Simulation summary

- TaMo7 (C2/m), under an applied pressure of 4 GPa: PET-OMAD-S (machine-learned potential) volume per atom 15.3 Å³ per atom
- Li8GeO6 (P63cm), +1% strain applied along the [1-100] axis: rigid-ion Morse (force field) volume per atom 9.6 Å³ per atom; vs measured: unstrained Li8GeO6 (P63cm): volume = 9.37 Å³/atom (diffraction)
- SnWS2Se2 (P2/m), under an applied pressure of 4 GPa: optB88-vdW volume per atom 21.3 Å³ per atom
- GeSi3O8 (P312), P312 order with 38% unlike pairs: rigid-ion Morse (force field) volume per atom 17.6 Å³ per atom
- Zr2Sn2S7Se (P3m1), at 1 GPa: r²SCAN+rVV10 volume per atom 22.7 Å³ per atom
- Ti8Al4CN3 (P-3m1), biaxially strained by +0.75% in the (10-10) plane: PET-OMat-S (machine-learned potential) volume per atom 13.6 Å³ per atom
- La2Au4CdGe (R-3m), biaxially strained by +2.4% in the (10-10) plane: PBEsol volume per atom 22.5 Å³ per atom
- In4Al2P3Sb3 (P3m1): PBE volume per atom 29.4 Å³ per atom
- NaSb (P63/mmc), starting from the wurtzite structure: PBEsol volume per atom 35.6 Å³ per atom; vs measured: NaSb (P21/c): volume = 29.80 Å³/atom (diffraction)
- TiCo6Si6 (P6/mmm): SevenNet-l3i5 (machine-learned potential) volume per atom 11.8 Å³ per atom
- Pd2HgAg (C2/m), +2% biaxial strain in the (010) plane: MACE-MPA-0 (machine-learned potential) volume per atom 17.7 Å³ per atom
- cubic cesium hexaiodozirconate: LDA volume per atom 39.7 Å³ per atom